Calculated properties

HSE06 run on MnGaSi (space group I4/mmm), +2% biaxial strain in the (001) plane finished: mean atomic volume = 13.5 Å³ per atom
PET-OMAD-S (machine-learned potential) run on AgTlSe (space group Pnma) finished: mean atomic volume = 23.4 Å³ per atom; vs lab value: volume = 25.11 Å³/atom (diffraction)
PBEsol run on BaLaCu2Ge2 (space group P-3m1) finished: mean atomic volume = 23.2 Å³ per atom
PBEsol run on KRbIn2As2O (space group Cm), +2.25% shear strain between [010] and [100] (remark: without LO-TO splitting) finished: ω_max(Γ) = 563 cm⁻¹
r2SCAN run on Ga₂Al₂BN₅ (space group R3m, no. 160) finished: electron effective mass = 0.43 m0
DSH run on Sr2YLuAg2Se6 (space group Cm) finished: calculated band gap = 1.99 eV
PET-MAD-S 1.6 (machine-learned potential) run on SrMg₂AsP (space group P3m1, no. 156), superlattice with a 1 + 1 repeat finished: K0 = 50 GPa
SCAN+rVV10 run on Al2STeSe (space group Cc) finished: mean atomic volume = 26.3 Å³ per atom
HSE06 run on NiCN₂ (space group P6̄m2, no. 187), P = 8 GPa finished: largest on-site spin moment = 1.527 μ_B
PBEsol run on La2AgAuIn2Ga4 (space group C2) finished: mean atomic volume = 21.6 Å³ per atom
r2SCAN run on Heusler VFe₂Ga finished: lowest zone-centre optic mode frequency (negative when imaginary) = 233.4 cm⁻¹
PBEsol run on Li₄CdN₂ (space group R3̄m, no. 166) finished: elastic stiffness constant C13 = 27.10 GPa, elastic stiffness constant C33 = 219.3 GPa, elastic stiffness constant C44 = 34.19 GPa, Poisson's ratio (Voigt–Reuss–Hill average) = 0.232, vL (polycrystal) = 5.812 km s⁻¹, polycrystalline transverse sound velocity = 3.433 km s⁻¹
r2SCAN+rVV10 run on TlTeH (space group P1̄, no. 2) (remark: doubtful: it relaxed to a cell whose proportions differ from the given one's by over 8%) finished: calculated band gap = 0.50 eV
PBEsol run on BaPtSnGe2 (space group I4mm) finished: E_form = -0.70 eV per atom
vdW-DF-cx run on Sr2SCl2 (space group R-3m) finished: mean atomic volume = 29.7 Å³ per atom
PBEsol run on Pb5HgS6 (space group P-3m1) (remark: without LO-TO splitting) finished: ω_max(Γ) = 236 cm⁻¹
RPA@PBEsol run on CoAl4 (space group R-3m) (remark: doubtful: it includes the strain energy of another functional's geometry) finished: E_form = -0.09 eV per atom; vs lab value: CoAl4 (γ): formation enthalpy = -161 kJ/mol
HISS+SOC run on La₂CF₂ (space group P3̄m1, no. 164) finished: mean atomic volume = 18.1 Å³ per atom
MACE-MPA-0 (machine-learned potential) run on AlNb₅ (space group Cmmm, no. 65), P = 7.5 GPa (remark: without LO-TO splitting) finished: ω_max(Γ) = 310 cm⁻¹
PBEsol run on MgYAg2 (space group Fm-3m) finished: room-temperature resistivity = 23.7 μΩ cm
BEEF-vdW run on NiPd₄Bi (space group C2/m, no. 12) finished: N(E) within ~0.4 eV of EF = 1.080 states/eV per atom
EV93 run on RbNaIn₂Br₄ (space group P2/m, no. 10) finished: calculated band gap = 2.71 eV
LDA run on ordered AgTe₀.₅S₀.₅ (space group Cmc2₁, no. 36) finished: mean atomic volume = 22.8 Å³ per atom
r2SCAN+rVV10 run on Ta₄Pd₅Pt (space group Cmmm, no. 65) finished: N(E) within ~0.2 eV of EF = 0.624 states/eV per atom
HSE06+D3(BJ) run on As₄O₂S₂TeSe (space group Cm, no. 8) finished: E_form = -0.39 eV per atom
rVV10 run on 1T-TiSe₂, uniaxial strain ∥ [112̄0]: +3.6%, transverse dimensions constant finished: calculated band gap = 0.00 eV; vs lab value: unstrained TiSe2 (1T, normal state (1x1x1), P-3m1): band gap = 0.08 eV (300 K, ARPES)
SevenNet-l3i5 (machine-learned potential) run on YSeF (space group P4/nmm) finished: lowest zone-centre optic mode frequency (negative when imaginary) = 87.75 cm⁻¹
PBEsol run on Zr₂V₃Ir (space group R3̄m, no. 166) finished: N(E) within ~0.2 eV of EF = 0.698 states/eV per atom, G_Hill = 69.52 GPa, Young's modulus E in the Hill approximation = 186.0 GPa, elastic stiffness constant C11 = 267.2 GPa, elastic stiffness constant C12 = 133.3 GPa, elastic stiffness constant C13 = 156.5 GPa
HSEsol run on TiS3 (space group Cmcm), -1.5% biaxial strain in the (010) plane finished: calculated minimum vertical band gap = 0.881 eV; vs lab value: TiS3 (P21/m): optical gap = 1.07 eV (at an unstated temperature, from the photocurrent's spectrum, on interconnected ribbons)
r2SCAN run on K₂RbSc₃Te₆ (space group Cm, no. 8) finished: static dielectric constant κ = 14.1
HSE06 run on AgZn₂AlSO₃ (space group Cm, no. 8) finished: calculated band gap = 1.84 eV
SevenNet-l3i5 (machine-learned potential) run on PtAl₄ (space group R3̄m, no. 166) finished: elastic stiffness constant C44 = 19.93 GPa, Poisson's ratio (Voigt–Reuss–Hill average) = 0.404, vL (polycrystal) = 4.420 km s⁻¹, polycrystalline transverse sound velocity = 1.775 km s⁻¹, Debye temperature ΘD from the average sound velocity = 238.8 K